First-principles data

r2SCAN+SOC gives CaPtGa (Pnma) a calculated band gap of 0.00 eV.
PBEsol predicts that PbSnSSe (112̄0) (R3m, no. 160) (film 4.2 angstroms in thickness) has a calculated band gap of 1.31 eV.
rVV10 gives a freestanding sheet of InGaNSb (Cm, no. 8) (1L nanosheet) a calculated band gap of 0.00 eV.
As measured, MoSSe (P3m1) has a band gap of 1.96 eV (film, 1 layer, 13 K, scanning tunnelling spectroscopy). HSEsol predicts that bulk Janus 3R-MoSSe has a calculated band gap of 1.14 eV.
Experimentally, bulk Sb2Se3 (Pnma) has a band gap of 1.2 eV (300 K). HSE06@PBE gives a sheet of Sb2Se3 (Pnma) (2 layers) a calculated band gap of 1.19 eV.
PBE0@PBE predicts that ordered ZnS₀.₅Se₀.₅ (112̄0) (R3m, no. 160) (film 7.8 angstroms in thickness) has a calculated band gap of 3.98 eV.
Experiment gives Hf0.5Ti0.5O2 (orthorhombic, Pbcn) an optical gap of 3.42 eV (film, annealed, indirect allowed transition, XPS Hf:Ti 0.38:0.62, optical absorption). HSE06 predicts that ordered Hf₀.₅Ti₀.₅O₂ (P2₁/m, no. 11) has a calculated band gap of 4.80 eV.
r2SCAN gives ScInF₆ (R3̄, no. 148) a calculated band gap of 6.91 eV.
Measurements on Mn2V2O7 (C2/m) find a band gap of 1.75 eV (beta, monoclinic thortveitite-like, powder, UV-vis diffuse reflectance). r2SCANh gives Mn2V2O7 (C2/m) (remark: doubtful: the result may owe much to the strain of another method's geometry) a calculated band gap of 0.26 eV.
As measured, BN (P-6m2) has an optical gap of 5.83 eV (film, 1 layer, UV-vis absorption). GLLB-SC predicts that a freestanding sheet of boron nitride (BN) (P6̄m2, no. 187) (3-layer) has a calculated band gap of 7.41 eV.
In the lab, bulk Al2Cu (Al2Cu type, I4/mcm) shows a band gap of 0 eV (a metal, no gap). PBE gives the (101) surface of theta-Al2Cu (I4/mcm) (3.7 Å film) a calculated band gap of 0.00 eV.
HSE06 gives a freestanding sheet of 1T-chromium ditelluride (3-layer) a calculated band gap of 0.00 eV.
PBEsol predicts that zinc blende TlBi (110) (film 9.7 angstroms in thickness) has a calculated band gap of 0.00 eV.
HSE06@PBE predicts that Li₉Bi₂Sb (001) (Immm, no. 71) (film 7.0 angstroms in thickness) has a calculated band gap of 1.03 eV.
HSE06 gives BiSbAs2O8 (Pm) a calculated band gap of 4.53 eV.
PBE+D3 predicts that the (001) surface of GaAlS3 (C2/m) (13.5 Å film) has a calculated band gap of 1.60 eV.
As measured, Mg0.25Zn0.75O (alloy, P63mc) has a band gap of 3.83 eV (film, optical absorption). PBE+D3(BJ) gives ordered Mg₀.₂₅Zn₀.₇₅O (112̄0) (P3m1, no. 156) (film 6.5 angstroms in thickness) a calculated band gap of 2.03 eV.
PBEsol predicts that ordered Cd₀.₅Zn₀.₅O (010) (Pmc2₁, no. 26) (film 18.0 angstroms in thickness) has a calculated band gap of 0.28 eV.
PBEsol predicts that CdAuP3 (C2/m) has a calculated band gap of 0.00 eV.
When bulk PbSnS2 (Pnma) is measured, the optical gap is 1.05 eV. PBEsol gives PbSnS₂ (101̄0) (R3̄m, no. 166) (film 7.3 angstroms in thickness) a calculated band gap of 0.76 eV.
PBE gives K₃GaP₂ (110) (C2/c, no. 15) (film 7.3 angstroms in thickness) a calculated band gap of 1.17 eV.
Experimentally, ZnO (P63mc) has a band gap of 3.37 eV (300 K). WC predicts that rock salt zinc(II) oxide (Fm3̄m, no. 225) has a calculated band gap of 0.85 eV.
r2SCAN gives 6R-tantalum(IV) sulfide (R3m, no. 160) a calculated band gap of 0.00 eV.
HSE06@PBE predicts that a freestanding sheet of BiSbSeTe₂ (P2₁/m, no. 11) (1L nanosheet) has a calculated band gap of 1.29 eV.